With MACE-MPA-0 (machine-learned potential), we obtain for fluorite-type TiH2 (at 1.5 gigapascals) a mean atomic volume of 7.0 Å^3/atom. As measured, TiH2 (Fm-3m) at ambient pressure has a volume of 7.42 Å³/atom (diffraction). Calculations on chalcopyrite CuAlS2 (I-42d) (-2% uniaxial strain along [001]) with PBE yield a mean atomic volume of 18.8 Å^3/atom. As measured, unstrained CuAlS2 (I-42d) has a volume of 18.57 Å³/atom (diffraction). Calculations on Ni2PdIn3 (Cmmm) (+1% biaxial strain in the (001) plane) with r2SCAN yield a mean atomic volume of 18.5 Å^3/atom. With Stillinger-Weber (force field), we obtain for Cd5S3SeTe (Imm2) (at 4 gigapascals) a mean atomic volume of 25.4 Å^3/atom. Calculations on HfZr3O8 (I-42m) (-3.6% biaxial strain in the (001) plane) with SevenNet-0 (machine-learned potential) yield a mean atomic volume of 11.0 Å^3/atom. With MACE-MPA-0 (machine-learned potential), we obtain for TiSrO3 (P6_3/mmc) a mean atomic volume of 12.7 Å^3/atom. Measurements on TiSrO3 (Pm-3m) find a volume of 11.91 Å³/atom (diffraction). Calculations on IrOS (Cmmm) with vdW-DF-C09 yield a mean atomic volume of 13.6 Å^3/atom. Calculations on Ru2TaTi (Fm-3m) with PBEsol yield a mean atomic volume of 14.8 Å^3/atom. With MACE-MPA-0 (machine-learned potential), we obtain for ordered Zr0.2Ti0.8N (R-3m) (biaxially strained by +0.8% in the (0001) plane) a mean atomic volume of 10.2 Å^3/atom. With PET-OMAD-S (machine-learned potential), we obtain for ordered SnS0.2Te0.8 (I4/mmm) a mean atomic volume of 29.5 Å^3/atom. Calculations on TiO2 (P4_2/nmc) with r2SCAN yield a mean atomic volume of 9.8 Å^3/atom. Experiment gives TiO2 (P42/mnm) a volume of 10.38 Å³/atom (diffraction). With PBE, we obtain for CrMoW2N4 (P3m1) (remark: doubtful) a mean atomic volume of 9.8 Å^3/atom. Calculations on BiSbSe2Te (R3m) with LDA yield a mean atomic volume of 28.3 Å^3/atom. With PBE, we obtain for ordered Sn0.6Si0.4 (R3m) a mean atomic volume of 29.6 Å^3/atom. With PET-OMat-S (machine-learned potential), we obtain for PbFe2SnO6 (R3) a mean atomic volume of 12.6 Å^3/atom. Calculations on Sn2Ge3SSe4 (Cm) (biaxially strained by -1% in the (001) plane) with PET-OMat-S (machine-learned potential) yield a mean atomic volume of 24.9 Å^3/atom.